LDA predicts that a free-standing 2D crystal of B₂O₃ (boron oxide) (space group R-3c) (1 ML) has an E_vac − E_CBM of 2.3 eV.
PBE gives rutile vanadium dioxide(1 0 0) (space group P4₂/mnm) (6.9 Å slab) a specific surface energy of 0.5 J m⁻².
PBEsol gives NaLiGe₂Ta₂O₁₀ (space group C2) a reciprocal of the direction-averaged inverse hole effective mass of 4.393 m₀.
r2SCAN gives ScSn₃(0001) (space group P6₃/mmc) (8.4 Å slab) (remark: doubtful) a DOS within ~0.2 eV of E_F of 0.670 states/eV per atom.
PBEsol predicts that Al₂AsSb (space group P3m1) has a volume per atom of 26 Å^3/atom.
PBEsol gives ScInN₂ (space group P4/mmm) a calculated VBM–CBM gap of 0.4 eV.
PBE gives Nb₂AsP(0 1 0) (space group Pc) (9.6 Å slab) a work function of 4.0 eV.
r²SCAN+D3(BJ) gives a sheet of AuBr (space group P42/ncm) (1 layer) a vertical height h between the lowest and highest atoms of 4.034 angstrom, a lattice parameter a of 5.794 angstrom and a unit cell dimension b of 5.954 angstrom.
SCAN predicts that Cd₂P₃I (space group C2/c) (remark: doubtful: it includes the strain energy of another functional's geometry) has an E_f of -0.3 eV per atom.
LDA gives CdZn₂S₂Se(1 0 0) (space group I-4m2) (7.9 Å slab) a calculated VBM–CBM gap of 1.7 eV.
PET-OMat-S (machine-learned potential) predicts that HfNb₃Ti₂C₆ (space group C2/m) has a volume per atom of 11 Å^3/atom.
MACE-MPA-0 (machine-learned potential) gives Al₃BP₄(0 1 0) (space group Cm) (5.6 Å slab) a specific surface energy of 0.6 J m⁻².
PET-OMat-S (machine-learned potential) gives the point defect v_Al (q = 0) (site 1 of 4) in WPt₆Al₆ (space group Cm) (26-atom supercell, elemental reference states) a defect formation enthalpy ΔH_f of 1.8 eV.
PBEsol predicts that chalcopyrite silver indium selenide(1 1 0) (8.6 Å slab) has a specific surface energy of 0.3 J m⁻².
r²SCAN+D3(BJ)-ATM predicts that the point defect v_Ge (q = 0) (site 2 of 2) in MgZnGe₄O₁₀ (space group Amm2) (48-atom supercell) has a net spin magnetization integrated over the cell of 2 μ_B and a largest local magnetic moment (spin contribution) of 0.881 μ_B.
optB88-vdW predicts that BN (space group P-6m2) has a calculated maximum gap around the Fermi energy of 4.376 eV and a calculated E_gap (HOMO-LUMO) of 4.376 eV. Experimentally, it has an optical gap of 6.04 eV (deep-UV cryogenic micro-photoluminescence of the exciton).